Calculated properties

According to DFT (PBEsol), a neutral Al-on-Ni antisite (4-fold site) in YNi2Al2 in I4/mmm (30-atom cell, from the pure elements) has an energy of formation of 0.41 eV.
According to r2SCAN+rVV10, BaAu5 in P6/mmm (remark: doubtful: it includes the strain energy of another functional's geometry) has a ΔEf of -0.34 eV/atom.
According to MACE-MPA-0 (machine-learned potential), Ba2SnTe3 in P-3m1 has a ΔEf of -1.26 eV/atom.
According to HSE06 hybrid DFT, Co incorporated on the Ru sublattice (site 5 of 7) in Ru7Rh2Ni in P3m1 (3.57% Co) has an electronic density of states near the Fermi level (within about 0.4 eV) of 0.744 states/eV per atom.
At the DFT (PBEsol) level, thallium pentaphosphide (TlP5) in Pmc21 shows a ΔEf of -0.02 eV/atom.
At the r2SCAN+D3(BJ) level, a 2D slab of platinum ditelluride (PtTe2) in C2/m (2 layers) shows an energy of cleavage of 0.46 J/m^2.
According to r2SCAN meta-GGA, a (10-10) slab of Sc2FeCo3 (about 8 Å thick (on the ordered crystal's own axes), with Zr for the outermost Sc) (remark: doubtful) has a WF of 3.48 eV.
According to HISS, a neutral vacancy on the Sn sublattice (6-fold site) in a sheet of ditin trisulfide (Sn2S3) (30-atom cell) (remark: doubtful) has an ionization potential (IP) of 6.68 eV.
At the DFT (PBEsol) level, the (110) surface of TiVO4 in C2221 (13.8 Å film) shows a net spin moment of 0.16 μB per atom.
At the r2SCAN meta-GGA level, a neutral Ta vacancy in TaNb2W4Mo in Pmmm (32-atom cell, from the pure elements) shows an energy of formation of 3.85 eV.
According to HSE12s, the (010) surface of Cu2SiS3 in Fdd2 (11.0 Å film) has a calculated VBM–CBM gap of 2.22 eV. In experiments on bulk Cu2SiS3 (phase not stated), the band gap is 2.56 eV.
At the r2SCAN meta-GGA level, a neutral Al-on-Co antisite defect in Co2AgAl3 in P4/mmm (24-atom cell, from the pure elements) shows an energy of formation of 1.31 eV.
According to HSE06 hybrid DFT, a (100) slab of BaAg3In (about 8 Å thick, with Zn for the outermost Ag) has a WF of 3.35 eV.
At the r2SCAN meta-GGA level, a neutral vacancy on the B sublattice in LaZrNi8B2 in P6/mmm (36-atom cell) shows a mean radial displacement of the defect's first coordination shell (positive outward) of -0.023 Å and a maximum host-atom displacement of 0.098 Å.
At the DFT-LDA level, the AuZn2Ga (110) surface in P4/mmm (4.9 Å film) (remark: doubtful) shows a WF of 4.69 eV.
According to DFT (PBEsol), Ag5InSn in C2/c has an electronic density of states near the Fermi level (within about 0.4 eV) of 0.255 states/eV per atom.
According to DFT (PBEsol), MgCdZnSe2S in C2 has a density of 4.466 g cm⁻³, an average distance from each atom to its closest neighbor of 2.451 Å, a lattice constant a of 5.780 Å, a lattice parameter b of 17.48 Å, a cell parameter along the c axis of 5.773 Å and a lattice angle β of the conventional cell of 90.11 degrees.
At the EAM (force field) level, Ag5Cu4 in P-3m1 shows an arithmetic mean of the Voigt and Reuss shear moduli of 41.23 GPa, an E_VRH of 111.9 GPa, an elastic stiffness constant C11 of 216.7 GPa, an elastic stiffness constant C12 of 108.3 GPa, an elastic stiffness constant C13 of 85.21 GPa and an elastic stiffness constant C33 of 191.9 GPa.
At the DD-r2SCANH level, Sn incorporated on the Si sublattice in Ag2CdSiS4 in Pmn21 (1 in 4) shows a calculated widest gap in the density of states around EF of 2.471 eV and a calculated HOMO-LUMO energy gap ΔEHL of 2.471 eV. As measured, undoped Ag2CdSiS4 (Pmn21) has a band gap of 2.56 eV (powder, diffuse reflectance).
According to HSE06 hybrid DFT, CsRbMg2Bi2 in P4mm has a calculated widest gap in the density of states around EF of 0.934 eV and a calculated HOMO-LUMO energy gap ΔEHL of 0.934 eV.
At the DFT-LDA level, the (010) face of trivanadium tetrasulfide (V3S4) in C2/m (7.9 Å film) (remark: not the ground state) shows a calculated VBM–CBM gap of 0.00 eV.
According to HSE06 hybrid DFT, the (101) surface of WGe2 in I4/mmm (15.3 Å film) has a calculated VBM–CBM gap of 0.00 eV.
At the r2SCAN meta-GGA level, a neutral Pd vacancy (site 2 of 5) in MgMnPd14 in P4/mmm (32-atom cell) shows a mean radial displacement of the defect's first coordination shell (positive outward) of -0.037 Å and a maximum host-atom displacement of 0.045 Å.
According to r2SCAN meta-GGA, the (101) surface of Co5InAl4 in P4/mmm (5.6 Å film) has a WF of 4.07 eV.